According to r2SCAN+D3(BJ)-ATM, AlGa2In3Sb6 (Pmm2) has a formation energy of -0.20 eV atom⁻¹.
At the PBEsol level, zirconium monophosphide (R3m) (remark: doubtful) shows a phonon-induced electrical resistivity parallel to the basal plane at 300 K of 25.25 μΩ-cm, a phonon-induced electrical resistivity in the c direction at 300 K of 61.08 μΩ-cm, an e-ph coupling constant of 0.120 and an electron mean free path λ (300 K) of 14.31 nm.
According to PBEsol, PtK2S2 (Cmc2_1) (at 1 GPa) has a static k value of 8.7.
According to LDA, Mg2Sc2Ni (I4/mmm) has an average DOS within approximately ±0.2 eV of the Fermi level of 0.560 states/eV per atom.
At the HSE06 level, InLi2Ca (Fm-3m) (remark: doubtful: it includes the strain energy of another functional's geometry) shows a formation energy of -0.31 eV atom⁻¹.
At the HSE06 level, bismuth niobate (Cmc2_1) (+2.25% uniaxial strain along [010], other dimensions held) shows a calculated smallest valence-to-conduction band gap at the same k-point of 3.978 eV. Experimentally, BiNbO4 (P-1) has an optical gap of 3.36 eV (at an unstated temperature, by diffuse reflectance, on a polycrystal).
According to AM05, Sn2CuAu2Co (Immm) (+1.5% uniaxial strain along [100], other dimensions held) (remark: not the ground state) has a magnetization M of 0.15 μB per atom.
According to PBE0, magnesium cyanamide (R-3m) has a volume of 10.9 Å^3/atom.
According to PET-OMat-S (machine-learned potential), Al2In3N3P2 (R3m) has a formation energy of -0.26 eV atom⁻¹.
At the PBEsol level, ordered Ba0.5Ca0.5AuAg (P-3m1) shows a VRH Poisson's ratio of 0.336, a longitudinal sound velocity vl (polycrystalline) of 3.058 km s⁻¹, a shear sound speed (polycrystalline) of 1.520 km s⁻¹ and a θD^el of 174.4 K.
According to r2SCAN+D3(BJ), ScAcTeO6 (P312) has a formation energy of -2.77 eV atom⁻¹.
At the r²SCAN level, Pt (Fm-3m) (+1% biaxial strain in the (110) plane) shows a volume of 15.4 Å^3/atom. Measurements on unstrained Pt (Fm-3m) find a volume of 15.08 Å³/atom (diffraction).
According to HSE06, Mn3Cd5Se4Te4 (R3m) (on the lattice of Cd5Zn3Se4Te4) has a largest on-site spin moment of 4.590 μB.
According to PBEsol, Si2TeS3 (C2) has a static k value of 8.8.
According to r2SCAN+rVV10, Al2Ga3InSb6 (Pmm2) has a calculated energy band gap of 0.49 eV.
According to PET-MAD-S 1.6 (machine-learned potential), ordered MgAs0.5P3.5 (P1) (-2% biaxial strain in the (001) plane) has a volume of 19.6 Å^3/atom.
At the PBEsol level, ZnCoZr (Cmcm) (+1.6% uniaxial strain along [001]) (remark: without LO-TO splitting) shows a highest-frequency Γ mode without LO–TO splitting of 258 cm^-1.
According to r²SCAN, Bi2LuK3O8 (P-3m1) has a lowest q = 0 optical phonon frequency ν_opt (minus sign if imaginary) of -77.88 cm^-1, a mean electronic dielectric constant ε∞ of 3.780 and a polarization-averaged long-wavelength refractive index of 1.944.
According to PET-OMAD-S (machine-learned potential), HfPbK2Te4 (P2/m) (at 1 GPa) has a volume of 32.9 Å^3/atom.
According to RS-DDH, Cu2CdGeS3Te (Cm) has a calculated energy band gap of 0.96 eV.
According to r²SCAN, Fe2P-type Pd2Ge (+1% biaxial strain in the (0001) plane) has a (0001) out-of-plane strain of -1.606 %.
At the HSE06+D3(BJ) level, AsOF (Pna2_1) (+3% uniaxial strain along [001]) shows a calculated smallest valence-to-conduction band gap at the same k-point of 5.554 eV, an E(ε) − E(0) of 0.967 meV atom⁻¹ and a σ_uniaxial (tensile > 0) of 0.603 GPa.
According to PET-OMAD-S (machine-learned potential), ordered Ga0.5Al0.5As (P2_1/m) has a Hill-averaged shear modulus GH of 29.96 GPa, a modulus of elasticity (Hill average) of 76.99 GPa, a VRH Poisson's ratio of 0.285, a Vickers hardness HV from an empirical formula of 4.525 GPa, a longitudinal sound velocity vl (polycrystalline) of 4.766 km s⁻¹ and a shear sound speed (polycrystalline) of 2.615 km s⁻¹.
According to HSE06, ZnRh2Hf (Pmmm) has a formation energy of -0.99 eV atom⁻¹.